Computed values

1. α-germanium selenide: HSE calculated bandgap 1.17 eV; vs lab value: band gap 1.1 eV (orthorhombic distorted rocksalt)
2. ordered CuCl₀.₇₅Br₀.₂₅ (P4/mmm, no. 123): GGA-PBE calculated bandgap 0.00 eV
3. AlB₃N₄ (P4̄m2, no. 115), ε_biax = +3% in the (110) plane, all other strains zero: DFT-LDA calculated bandgap 2.88 eV
4. Ti₄TaNb₂Al₉ (Pmmm, no. 47), biaxial ε∥ = +3%, (010) plane: GGA-PBEsol calculated bandgap 0.00 eV
5. W2Mo2SSe7 (Cm), +1.5% biaxial strain in the (100) plane: GGA-PBEsol calculated bandgap 0.70 eV
6. SrCd₃F₈ (Pm3̄m, no. 221), external pressure of 6 GPa: GGA-PBEsol calculated bandgap 3.57 eV
7. manganese silicon nitride (MnSiN₂) (Pna2₁, no. 33), biaxial ε∥ = +2.4%, (001) plane: GGA-PBEsol calculated bandgap 1.23 eV; vs lab value: unstrained MnSiN2 (Pna21): band gap 3.5 eV (powder, diffuse reflectance)
8. ScAl₃O₆ (P3̄m1, no. 164), biaxial ε∥ = -3%, (0001) plane: GLLB-SC calculated bandgap 6.90 eV
9. ordered W₀.₇₅Mo₀.₂₅O₃ (Pmm2, no. 25): HSE06@PBE calculated bandgap 1.97 eV
10. Mo2SSe3 (P-3m1), P-3m1 order with 20% unlike pairs: HSE calculated bandgap 0.92 eV
11. sodium disilicate (Na₂Si₂O₅) (P4/mmm, no. 123), biaxial ε∥ = +1%, (100) plane: HSEsol calculated bandgap 3.09 eV
12. antifluorite lithium oxide: GGA-PBE calculated bandgap 4.89 eV; vs lab value: optical gap 6.6 eV (optical absorption)
13. Ge₂ZrSnO₆ (I4mm, no. 107): HSE06@PBE calculated bandgap 2.99 eV
14. NaAg3S2 (Fd-3m): DFT-LDA calculated bandgap 1.01 eV
15. cubic perovskite lead titanate: GGA-PBEsol calculated bandgap 1.62 eV
16. ordered In₀.₇₅Ga₀.₂₅Se (I4̄2m, no. 121), biaxial ε∥ = -0.5%, (001) plane: DFT-LDA calculated bandgap 0.00 eV
17. PrPd₂Sb₂ (I4/mmm, no. 139): r²SCAN calculated bandgap 0.00 eV
18. InSc₂N₃ (P3̄m1, no. 164): GGA-PBE calculated bandgap 1.04 eV
19. BaCaZr₂O₆ (P4/mmm, no. 123): GGA-PBE calculated bandgap 3.15 eV
20. Y₃Sc₄InN₈ (Pm, no. 6), external pressure of 1.5 GPa: HSE calculated bandgap 1.49 eV
21. ordered Ga₀.₅Al₀.₅As (Pm, no. 6): GGA-PBEsol (remark: doubtful: it relaxed to a cell whose proportions differ from the given one's by over 8%) calculated bandgap 1.00 eV
22. Sb₄PO₄Cl (C2/m, no. 12): HSE06@PBE calculated bandgap 0.65 eV
23. GeSiN₂O (P2₁, no. 4): HSE06@PBE calculated bandgap 5.21 eV
24. cubic perovskite strontium stannate: PBE0 calculated bandgap 3.86 eV; vs lab value: SrSnO3 (Pnma): band gap 4.16 eV